DFT results

formula	symmetry	case	theory	remark	result	expt.
Au2As2P	C2/m	-	SCAN	-	calculated electronic band gap 0.00 eV	-
rutile-type F2Mg	-	gold replacing magnesium, +1.5% biaxial strain in the (001) plane, 1/8 doping	AM05	-	net spin magnetic moment per cell 1 Bohr magnetons; maximum local spin moment 0.612 Bohr magnetons	-
rock-salt NaF	Fm-3m	S substituting for F, 1 in 16	PBE	-	net spin magnetic moment per cell 1 Bohr magnetons; maximum local spin moment 0.934 Bohr magnetons	-
(001) rutile-type O2Zr surface	-	6.5 Å thick	r2SCAN	-	valence band maximum below the vacuum level 6.76 eV	-
GeS	-	arsenic replacing sulfur in a sheet, site fraction 1/16	PBE	-	unit-cell parameter a 3.721 Å; b lattice parameter 4.230 Å; height difference Δz between the highest and lowest atoms 2.831 Å; average distance from the dopant site to its 3 nearest neighbors 2.619 Å; ΔA_atom/A_atom -2.696 %	-
AsGa2N	P3m1	neutral nitrogen vacancy (site 2 of 2), 32-atom supercell	PBEsol	doubtful	net spin magnetic moment per cell 0.004 Bohr magnetons; maximum local spin moment 0.000 Bohr magnetons	-
Al4GaInN8Y2	C2/m	-	LDA	doubtful: it includes the strain energy of another functional's geometry	ΔHf -1.43 eV atom⁻¹	-
(001) α-SiZr surface	-	10.6 Å thick	PBEsol	-	specific surface energy 2.53 J/m2	-
(100) GeSiTi surface	Fdd2	4.9 Å thick	PBE	-	average DOS within approximately ±0.2 eV of the Fermi level 0.511 states/eV per atom	-
(11-20) AgCuSiSr surface	R3m	6.3 Å thick	PBEsol	-	work function 1.87 eV	-
Li2VO2F	C2/m	(100) surface, 8.8 Å film	r2SCAN+D3(BJ)	-	calculated electronic band gap 0.00 eV	-
(100) ordered Sc0.6Al0.4N surface	C2/m	10.4 Å thick	PBE	-	valence band maximum below the vacuum level 4.48 eV	-
(11-20) CHfNTa surface	R3m	7.9 Å thick	rev-vdW-DF2	-	work function 3.93 eV	-
3R-MoSe2	R3m	sheet, 1 layer	HSE06@PBE	doubtful: the step to a band edge, which was taken from another method's bands, may not hold here	valence band maximum below the vacuum level 5.46 eV	-
NiAs-type BiNi	-	-	PBEsol	-	average DOS within approximately ±0.4 eV of the Fermi level 0.615 states/eV per atom	-
LiPd2Sn	Fm-3m	Zn substituting for Li, 1 in 8	r2SCAN	-	substitution energy 0.42 eV	-
RbAu	Pm-3m	-	LDA	-	volume per atom 29.9 Å3/atom	volume 34.41 Å³/atom (293 K, diffraction)
CsCl-type AgSc	-	-	PBEsol	-	volume per atom 19.3 Å3/atom	volume 19.86 Å³/atom (diffraction)
(100) ClFeP surface	Pmn21	8.3 Å thick	LDA	doubtful: it includes the strain energy of another functional's geometry	specific surface energy 1.22 J/m2	-
(11-20) ordered AlAs0.5P0.5 surface	P3m1	11.9 Å thick	LAK	-	calculated electronic band gap 2.21 eV	-
(110) Al2MnNi surface	P4/mmm	7.8 Å thick	LDA	-	specific surface energy 2.14 J/m2	-
Ga2In4SSe5	Cm	two-dimensional (2D) nanosheet, 2-layer	r2SCAN+D4	-	orientationally averaged effective hole mass (harmonic average) 2.243 m0	-
O2Sn	P3121	-	SevenNet-l3i5 (machine-learned potential)	-	ΔHf -1.32 eV atom⁻¹	O2Sn (tetragonal, P42/mnm): formation enthalpy -581 kJ/mol (293 K)
(100) As2In3N surface	I-4m2	4.1 Å thick	PBE	-	valence band maximum below the vacuum level 4.55 eV	-
W4CrMoN6	P1	-	PBE	-	theoretical density 13.26 g cm⁻³; mean NN distance 2.134 Å; unit-cell parameter a 4.025 Å; b lattice parameter 5.713 Å; unit-cell edge length c 6.376 Å; mean interatomic distance between molybdenum and its 6 nearest neighbouring atoms 2.208 Å	-
(010) CCsN surface	Amm2	11.5 Å thick	PBEsol	-	valence band maximum below the vacuum level 5.71 eV	-
PbGeCSi	P3m1	under -2.4% of biaxial strain in the (0001) plane	PBEsol	-	unit-cell parameter a 3.727 Å; unit-cell edge length c 12.62 Å	-
BiSbSeTe2	R3m	-	PET-MAD-S 1.6+D3(BJ) (machine-learned potential)	-	softest optical mode frequency at q = 0 (negative if unstable) 40.48 cm-1	-
Ge5STe4	Cm	(010) surface, 8.1 Å film	PBE	doubtful	calculated direct gap Eg,dir 0.707 eV	-
(100) MnP-type PW surface	-	11.5 Å thick	PBE	-	mean NN distance 2.461 Å; vertical distance between the film's topmost and bottommost nuclei 10.37 Å; shortest interatomic contact 2.428 Å	-
ordered ZnS0.75Se0.25	P3m1	neutral sulfur vacancy (site 1 of 3), 32 atoms per supercell, pure elements as reference	r2SCAN	-	E_f 4.31 eV	-
CdSiAs2	-	(11-20) film, about 8 Å thick (on the ordered crystal's own axes), with Bi for the outermost As	PW91	-	E_vac − E_CBM 4.07 eV	-